1. Ag4CuCl5 in R3m, no. 160, +0.8% biaxial strain in the (0001) plane: GFN1-xTB (tight binding) hole mass (harmonic mean over directions) 6.998 m_e
2. L10 CoPt in P4/mmm, -2.25% biaxial strain in the (001) plane, other dimensions held: OFR2 net magnetic moment 1.09 μB/atom; vs observed: unstrained CoPt (P4/mmm): net moment = 1.2 μB/atom
3. CaSnO3 in P4/mbm: TASK onset of strong absorption (10 per μm) 5.254 eV, reflectance at 589 nm 8.542 %, refractive index at 589 nm 1.826, extinction coefficient at 589 nm 0.000, refractive index at 193 nm 2.069, extinction coefficient at 193 nm 0.278
4. MnCo2PtNi4 in P4/mmm, no. 123: r²SCAN bulk modulus 198 GPa
5. TlCu7O4 in C2/m, no. 12: vdW-DF-cx hole mass (harmonic mean over directions) 0.451 m_e
6. Fe3CoNi12 in P4/mmm: MEAM (force field) lowest optical phonon at the zone centre (negative if imaginary) 80.01 cm⁻¹
7. Cr2ZrTi2CO4 in Imm2, no. 44: MS-PBEl (remark: doubtful) net magnetic moment 0.60 μB/atom
8. YbHg2P2 in P-3m1, no. 164: HSE06 computed band gap 0.00 eV
9. copper manganese tin sulfide in Aem2, no. 39: PBEsol volume 19.7 Å³/atom
10. CoAuSn in I4/mmm, no. 139, at 3 GPa: r²SCAN change in volume -2.129 %
11. LaRhNiSnSb in P4/nmm, no. 129: PET-OMat-S (machine-learned potential) lowest optical phonon at the zone centre (negative if imaginary) 62.64 cm⁻¹
12. Mn8N in Fm-3m, no. 225: vdW-DF-cx (remark: doubtful) density of states within about 0.2 eV of the Fermi level 0.885 states/eV per atom, spin polarisation near the Fermi level -28.28 %, largest spin moment on one atom 2.032 μB
13. Ca5Pt4 in C2/m: SevenNet-0 (machine-learned potential) volume 24.4 Å³/atom
14. V3PbC in Cmcm, at 8 GPa: LDA density of states within about 0.2 eV of the Fermi level 0.698 states/eV per atom
15. Ag2InGaSeTe3 in Cm, no. 8, Cm order with 67% unlike pairs: r²SCAN density 5.824 g/cm³, mean distance to the nearest neighbour 2.602 Å
16. CaIn2SiO6 in Cc: r²SCAN computed smallest direct gap 2.780 eV